Calculated properties

1. cavoite (CaO7V3): Boltzmann equation in the hybrid HSE06 wave-like tunneling fraction of κ_L at room temperature from the Boltzmann transport equation with HSE06 9.09 %, average phonon linewidth as a percentage of frequency at room temperature from a BTE calculation at the HSE06 level 1.52 %
2. cubic GeMg2O4 (space group Fd-3m): Boltzmann equation in the hybrid HSE06 wave-like tunneling fraction of κ_L at room temperature from the Boltzmann transport equation with HSE06 2.25 %, κ_L,max/κ_L,min at room temperature (HSE06, BTE) 1.00, κ_L along the lowest-κ_L direction (HSE06, 300 K) 31.2 W/(m·K), average phonon linewidth as a percentage of frequency at room temperature from a BTE calculation at the HSE06 level 0.87 %, orientationally averaged κ_ph at room temperature from the BTE with HSE06 force constants 31.18 W/(m·K)
3. CaZr(BO3)2 (space group R-3): Boltzmann equation in the hybrid HSE06 wave-like tunneling fraction of κ_L at room temperature from the Boltzmann transport equation with HSE06 4.25 %, κ_L,max/κ_L,min at room temperature (HSE06, BTE) 1.59, lattice contribution to the thermal conductivity at room temperature, minimized over direction (Boltzmann equation, HSE06 hybrid functional) 4.84 W/(m·K), mean phonon Γ/ω (HSE06, 300 K) 1.6 %, orientationally averaged κ_ph at room temperature from the BTE with HSE06 force constants 6.76 W/(m·K)
4. tetragonal As4BeGe2Zn (space group I-42m): Boltzmann equation in the hybrid HSE06 wave-like tunneling fraction of κ_L at room temperature from the Boltzmann transport equation with HSE06 0.00 %, κ_L,max/κ_L,min at room temperature (HSE06, BTE) 1.32, lattice contribution to the thermal conductivity at room temperature, minimized over direction (Boltzmann equation, HSE06 hybrid functional) 24.58 W/(m·K), average phonon linewidth as a percentage of frequency at room temperature from a BTE calculation at the HSE06 level 0.40 %, HSE06 lattice thermal conductivity κ_lat at room temperature, averaged over x, y and z 29.79 W/(m·K)
5. tetragonal PrRbTe4 (space group P4/nbm): Boltzmann equation in the hybrid HSE06 wave-like tunneling fraction of κ_L at room temperature from the Boltzmann transport equation with HSE06 9.11 %, κ_L,max/κ_L,min at room temperature (HSE06, BTE) 3.09, lattice contribution to the thermal conductivity at room temperature, minimized over direction (Boltzmann equation, HSE06 hybrid functional) 0.41 W/(m·K), average phonon linewidth as a percentage of frequency at room temperature from a BTE calculation at the HSE06 level 2.89 %, HSE06 lattice thermal conductivity κ_lat at room temperature, averaged over x, y and z 0.988 W/(m·K)
6. monoclinic O8Ru3Sr2 (space group C2/m): Boltzmann equation in the hybrid HSE06 wave-like tunneling fraction of κ_L at room temperature from the Boltzmann transport equation with HSE06 3.44 %, average phonon linewidth as a percentage of frequency at room temperature from a BTE calculation at the HSE06 level 1.50 %
7. MnGa2Se4 (space group I-42m): Boltzmann equation in the hybrid HSE06 wave-like tunneling fraction of κ_L at room temperature from the Boltzmann transport equation with HSE06 1.00 %, average phonon linewidth as a percentage of frequency at room temperature from a BTE calculation at the HSE06 level 0.82 %
8. BaCu2S2 (space group I41/amd): Boltzmann equation in the hybrid HSE06 wave-like tunneling fraction of κ_L at room temperature from the Boltzmann transport equation with HSE06 9.61 %, κ_L,max/κ_L,min at room temperature (HSE06, BTE) 1.47, κ_L along the lowest-κ_L direction (HSE06, 300 K) 1.44 W/(m·K), average phonon linewidth as a percentage of frequency at room temperature from a BTE calculation at the HSE06 level 2.81 %, orientationally averaged κ_ph at room temperature from the BTE with HSE06 force constants 1.89 W/(m·K); vs measured: BaCu2S2 (I4/mmm): thermal conductivity = 0.6 W/(m K) (polycrystal, 295 K, total thermal conductivity)